| compound | space group | expt. | theory | result |
|---|---|---|---|---|
| NbNiCuAl | F-43m, #216 | - | DFT-r2SCAN | energy of formation -0.30 eV/atom |
| Cu3Au4Zn2 | C2/m, #12 | - | DFT-r2SCAN | energy of formation -0.13 eV/atom |
| ZrNiGa5 | P4/mmm, #123 | - | DFT-r2SCAN | electrons per atom (filled shells, Zr 4d) 3.3; band centre from the Fermi level (filled shells, Zr 4d) -3.08 eV; electrons per atom (filled shells, Ni 3d) 8.9; band centre from the Fermi level (filled shells, Ni 3d) -2.86 eV; electrons per atom (filled shells, Ga 4s) 1.1; band centre from the Fermi level (filled shells, Ga 4s) -7.16 eV |
| LaSc2O2N | P-3m1 | - | DFT-r2SCAN | theoretical band gap 0.00 eV |
| PtRhO4 | P2/m, #10 | - | DFT-r2SCAN | elastic constant (C44) 112 GPa; elastic constant (C55) 205 GPa; elastic constant (C66) 85.8 GPa; elastic constant (C15) 9.5 GPa; elastic constant (C25) -0.6 GPa; elastic constant (C35) 17.4 GPa |
| Y12Co5Bi | Immm, #71 | - | DFT-r2SCAN | states at the Fermi level 0.53 per eV per atom |
| InGa2TiBr6 | P-1 | - | r²SCAN+U+rVV10 | energy of formation -0.90 eV/atom |
| Na2FeSnF6 | P1, #1 | - | r²SCAN+U | sizes of spin moments (with spin-orbit coupling, Fe) 3.46 μB; net spin moment (with spin-orbit coupling) 4.00 μB per formula unit |
| MnFeBr6 | C2/c, #15 | - | r²SCAN+U+rVV10 | electrons per atom (filled shells, Mn 3d) 5.2; band centre from the valence band top (filled shells, Mn 3d) -3.85 eV; electrons per atom (filled shells, Fe 3d) 5.9; band centre from the valence band top (filled shells, Fe 3d) -6.05 eV; electrons per atom (filled shells, Br 4p) 5.4; band centre from the valence band top (filled shells, Br 4p) -2.02 eV |
| Li2PtSi3 | P63/mmc | - | DFT-r2SCAN | volume 14.4 Å³/atom |
| Ni3In2Se2 | R-3m | - | DFT-r2SCAN | interband ε2 (3 eV) 13; interband ε2 (5 eV) 7.5 |
| Ca2NiRhZn | Imm2, #44 | - | DFT-r2SCAN | reflectance (450 nm) 47 %; reflectance (550 nm) 50 %; reflectance (633 nm) 52 %; reflectance (650 nm) 52 % |
| La2Co2Te | P6_3/mmc, #194 | - | DFT-r2SCAN | plasma frequency 2.05 eV; rms Fermi velocity 3.22 ×10⁵ m/s; resistivity times mean free path 41.2 ×10⁻¹⁶ Ω m²; lowest plasma frequency 1.28 eV; highest plasma frequency 2.35 eV; resistivity times mean free path along best axis 32.6 ×10⁻¹⁶ Ω m² |
| SrPt3Ag2 | P6/mmm, #191 | - | DFT-r2SCAN | mean interband ε2 from 800 to 2500 nm 25 |
| Ti2Nb3Si4 | P21/c | - | DFT-r2SCAN | elastic constant (C11) 318 GPa; elastic constant (C12) 122 GPa; elastic constant (C13) 88.1 GPa; elastic constant (C22) 324 GPa; elastic constant (C23) 91.6 GPa; elastic constant (C33) 326 GPa |
| MgAsSe3 | R-3 | - | r²SCAN+rVV10 | distance to the next valence band 0.06 eV |
| CaTa2Ir2 | I4/mmm, #139 | - | DFT-r2SCAN | states at the Fermi level per eV per atom of its element (Ca 3d) 0.39; states at the Fermi level per eV per atom of its element (Ta 5d) 0.63; states at the Fermi level per eV per atom of its element (Ir 5d) 0.18 |
| BaAu | Fm-3m, #225 | BaAu (Pnma): volume 32.83 Å³/atom (diffraction) | DFT-r2SCAN | volume 36.8 Å³/atom |
| LaMgBi2 | P4/mmm, #123 | - | r²SCAN+rVV10 | mean Bader charge (La) 1.35 e; mean Bader charge (Mg) 1.21 e; mean Bader charge (Bi) -1.28 e |
| LaMn2Si2 | I4/mmm | - | DFT-r2SCAN | plasma frequency 2.47 eV; rms Fermi velocity 2.76 ×10⁵ m/s; resistivity times mean free path 22.7 ×10⁻¹⁶ Ω m²; lowest plasma frequency 2.23 eV; highest plasma frequency 2.90 eV; resistivity times mean free path along best axis 17.0 ×10⁻¹⁶ Ω m² |
| LaY3Mg | C2/m, #12 | - | DFT-r2SCAN | volume 32.5 Å³/atom |
| LaCrIrO6 | P-31c, #163 | - | r²SCAN+U | net moment 0.00 μB/atom |
| Pt3CuSi5 | C2/c | - | DFT-r2SCAN | interband ε2 (0.5 eV) 104; interband ε2 (0.75 eV) 56; interband ε2 (1 eV) 24; interband ε2 (1.25 eV) 15; interband ε2 (1.5 eV) 11; interband ε2 (2 eV) 9.3 |
| Au4InSb | Cm, #8 | - | DFT-r2SCAN | mean Bader charge (Au) -0.37 e; mean Bader charge (In) 0.90 e; mean Bader charge (Sb) 0.59 e |